Calculated properties

white tin (Sn) / MACE-MPA-0 (machine-learned potential) / volume 28.4 A^3/atom; vs measured: volume = 27.06 Å³/atom (298 K, diffraction)
Ca2SnO4 (#55) / MACE-MPA-0 (machine-learned potential) / volume 13.5 A^3/atom; vs measured: volume = 13.02 Å³/atom (diffraction)
3R-WSe2 (R3m) / PBE+D3(BJ) / volume 19.9 A^3/atom; vs measured: WSe2 (P63/mmc): volume = 20.26 Å³/atom (diffraction)
AlCu (#123) / GGA-PBE / volume 13.6 A^3/atom; vs measured: AlCu (C2/m): volume = 14.03 Å³/atom (diffraction)
NiAl (#166) / PET-OMat-S (machine-learned potential) / volume 12.0 A^3/atom; vs measured: NiAl (Pm-3m): volume = 11.96 Å³/atom (diffraction)
Hf2SiGeO8 (#21) / GGA-PBE / volume 12.0 A^3/atom
Sc2InN3 (#12) / LDA / volume 11.4 A^3/atom
Ge2Sb2S5 (#164) / rev-vdW-DF2 / volume 22.4 A^3/atom
Cu2AgTeS3Cl (Cm) / PBE+D3(BJ) / volume 20.9 A^3/atom
NiFe (R-3m) / SevenNet-l3i5 (machine-learned potential) / volume 10.6 A^3/atom; vs measured: NiFe (P4/mmm): volume = 11.49 Å³/atom (diffraction)
Sb2Se3 (#62) / PET-MAD-S 1.6+D3(BJ) (machine-learned potential) / volume 27.9 A^3/atom; vs measured: volume = 26.92 Å³/atom (diffraction)
CoNi2Cu2 (I4/mmm) / PET-OMat-S (machine-learned potential) / volume 11.2 A^3/atom